- Al3In3N4P2 in P3m1, #156: r2SCAN meta-GGA formation energy from the elements -0.41 eV/atom
- AgCdPO4 in Cmcm, #63: DFT (PBEsol) formation energy from the elements -1.57 eV/atom
- V2NbB3 in I4/mmm, #139: PET-OMat-S (machine-learned potential) formation energy from the elements -0.42 eV/atom
- Y4AsPS3 in P-6m2: PET-OMat-S (machine-learned potential) formation energy from the elements -1.59 eV/atom
- TiZrBa2O6 in P4/mmm, #123: DFT-LDA (remark: doubtful: it includes the strain energy of another functional's geometry) formation energy from the elements -3.56 eV/atom
- CdZnSeTe in P3m1: DFT (PBE) (remark: doubtful: it includes the strain energy of another functional's geometry) formation energy from the elements -0.53 eV/atom
- NbTa2Ti2HfN6 in Pmm2, #25: PET-OMAD-S (machine-learned potential) formation energy from the elements -1.56 eV/atom
- Rb2Sn2O3 in R-3m: SCAN formation energy from the elements -1.61 eV/atom
- InAl3PAs3 in Amm2, #38: DFT (PBEsol) formation energy from the elements -0.39 eV/atom
- Pt7PdGe4Si4 in Cm, #8: r2SCAN meta-GGA (remark: doubtful: it includes the strain energy of another functional's geometry) formation energy from the elements -0.56 eV/atom
- rhombohedral FeBiO3 in R3c, #161: DFT (PBEsol) (remark: not the ground state; doubtful: it includes the strain energy of another functional's geometry) formation energy from the elements -1.20 eV/atom
- ε-Ag3Sn in Pmmn: PET-MAD-S 1.6 (machine-learned potential) formation energy from the elements 0.03 eV/atom; vs expt.: formation enthalpy = -18.76 kJ/mol (298.15 K, solid-state EMF at 327-427 K)
- HfPbSi3O9 in P-6c2, #188: LAK (remark: doubtful: it includes the strain energy of another functional's geometry) formation energy from the elements -3.07 eV/atom
- Bi5SbSe9, sheet: DFT-LDA (remark: doubtful: it includes the strain energy of another functional's geometry) formation energy from the elements -0.25 eV/atom
- InGaS2 in R3m: PBEsol+D3 formation energy from the elements -0.65 eV/atom
- NbTaPdSe6 in Cm, #8: rVV10 formation energy from the elements -0.64 eV/atom